Calculations on tantalum monoarsenide (No. 109) with rev-vdW-DF2 yield a lowest optical phonon at the zone centre (negative if imaginary) of 120.8 cm⁻¹.
Calculations on CsRbOs₄O₁₂ (No. 119) (-2% (001) biaxial strain) with DFT-PBEsol (remark: doubtful: the cells may differ in a second way, such as a distortion that only some of them made, so their differences needn't come from the stated change) yield an energy relative to the unstrained cell of 7.148 meV/atom.
Calculations on aluminium nitride (uniaxial ε_[0001] = +2%, ε⊥ = 0) with DFT-PBEsol yield a hole mass (harmonic mean over directions) of 0.729 m_e, an energy relative to the unstrained cell of 4.599 meV/atom and a uniaxial stress, positive in tension of 7.135 GPa.
With DFT-PBEsol, we obtain for rock-salt TiN (Fm-3m) (+2% uniaxial strain along [001], other dimensions held) a lowest optical phonon at the zone centre (negative if imaginary) of 474.6 cm⁻¹.
Calculations on MgZnAl₄O₈ (No. 216) with DFT-PBEsol (remark: without LO-TO splitting) yield a highest zone-center phonon of 750 cm-1.
With GW (G0W0@PBE), we obtain for Ba4Se3S (Pm-3m) a calculated smallest direct gap of 3.180 eV.
With DFT-PBE, we obtain for ScB₅N₆ (No. 156) a volume of 7 Å³/atom.
With DFT-PBE, we obtain for LaPd2As2 (I4/mmm) (-1% biaxial strain in the (001) plane) a calculated band gap of 0.0 eV. In the lab, unstrained LaPd2As2 (ThCr2Si2 type, collapsed tetragonal, I4/mmm) shows a band gap of 0 eV (a metal, no gap).
Calculations on MgZn₂O₃ (No. 119) (+1.2% (001) biaxial strain) with vdW-DF-C09 (remark: without LO-TO splitting) yield a highest zone-center phonon of 586 cm-1.
Calculations on GeC₅ (No. 156) (-1.2% (0001) biaxial strain) with DFT-PBEsol yield a strain normal to the (0001) plane of 0.269 %.
Calculations on huntite-type YFe3B4O12 (R32) with DFT (r2SCAN) yield a largest spin moment on one atom of 4.200 μB.
Calculations on Ho2Cr12As7 (Pm) with DFT-PBE yield a lattice constant a of 9.776 Å, a lattice constant b of 3.817 Å, a lattice constant c of 9.811 Å and a β of the conventional cell of 119.5 °.
With rev-vdW-DF2, we obtain for PbSiPAs (No. 160) a density of states within about 0.2 eV of the Fermi level of 0.302 states/eV per atom and a mean Fermi velocity of 9.874 10⁵ m/s.
With DFT-PBEsol, we obtain for a sheet of Hf3TiS8 (-1% biaxial strain in its plane) an ionization potential of 6.0 eV.
With PET-OMat-S+D3(BJ) (machine-learned potential), we obtain for lithium orthoantimonate (No. 31) (P = 3 GPa) a volume of 11 Å³/atom. Experimentally, Li3SbO4 (P2/c) at ambient pressure has a volume of 9.49 Å³/atom (293 K, diffraction).
Calculations on ordered ZnS₀.₈Te₀.₂ (No. 160) with vdW-DF-cx yield a calculated band gap of 0.2 eV.
With PBE+D3(BJ), we obtain for Ga₂B₂N₃Sb (No. 25) a calculated band gap of 0.0 eV.
With DFT-PBEsol, we obtain for Co₂Pt₃Ni (No. 12) a volume of 13 Å³/atom.
With DFT-PBE, we obtain for NiCo3Si8 (Cmmm) (-1.6% biaxial strain in the (010) plane) a density of states within about 0.4 eV of the Fermi level of 0.265 states/eV per atom, an energy relative to the unstrained cell of 4.150 meV/atom and a mean in-plane stress, positive in tension of -3.332 GPa.
With PET-MAD-S 1.6 (machine-learned potential), we obtain for CdPbSSe (R3m) a lowest optical phonon at the zone centre (negative if imaginary) of 57.30 cm⁻¹.
With DFT (r2SCAN), we obtain for κ-Fe₃AlC (No. 221) (+1.5% uniaxial deformation along [001]) a magnetic moment of 1.0 μB/atom.
With HSE06@PBE, we obtain for Ca₂HfZrO₆ (No. 123) a calculated band gap of 5.3 eV.
With DFT-PBEsol, we obtain for bismuth orthoniobate (No. 31) (remark: doubtful: it includes the strain energy of another functional's geometry) a formation energy of -2.0 eV/atom.
With DFT (r2SCAN), we obtain for WAl (No. 187) a lowest optical phonon at the zone centre (negative if imaginary) of 182.2 cm⁻¹.
With revTPSS, we obtain for MgBNi₃ (No. 221) (in the MgCNi₃ lattice) a magnetic moment of 0.0 μB/atom.
With WC, we obtain for rock-salt LaAs (Fm-3m) (+1% uniaxial strain along [111]) (remark: doubtful) a density of states within about 0.2 eV of the Fermi level of 0.112 states/eV per atom.
Calculations on Sc₃C₂Br (No. 164) with DFT-PBEsol yield a lowest optical phonon at the zone centre (negative if imaginary) of 82.11 cm⁻¹.
Calculations on K₂BiSbO₆ (No. 146) with DFT-PBE yield a calculated smallest direct gap of 1.640 eV.
With DFT-PBEsol, we obtain for SnSiO4 (R-3m) (at 4 GPa) a volume of 22 Å³/atom.
With WC, we obtain for tetragonal moly disilicide a density of states within about 0.2 eV of the Fermi level of 0.087 states/eV per atom, a shear modulus (Hill average) of 186.2 GPa, a Young's modulus (Hill average) of 431.4 GPa, an energy relative to the P6222 structure of -27.19 meV/atom, a Poisson's ratio (Hill average) of 0.159 and a longitudinal speed of sound in a polycrystal of 8.560 km/s. As measured, it has a shear modulus of 166.5 GPa (tetragonal, sample density 6.041 g/cm3, about 97% dense), a Young's modulus of 407 GPa (ceramic, 5% porosity) and a Poisson's ratio of 0.165 (tetragonal).
With PBE+U, we obtain for Zn₄CrGaO₇ (No. 194) a magnetic moment of 0.2 μB/atom.
With PBE+D3(BJ), we obtain for Hg2OI (C2/c) (-0.8% uniaxial strain along [100]) a lattice constant a of 17.77 Å, a lattice constant b of 7.075 Å, a lattice constant c of 6.677 Å, a density of 8.761 g/cm³, a mean distance to the nearest neighbour of 2.381 Å and a shortest distance from O to its first shell of neighbours of 2.142 Å. Measurements on Hg2OI (C2/c) find a = 17.603, b = 6.981, c = 6.701 Å (crystal structure determination, on the paper's own axes).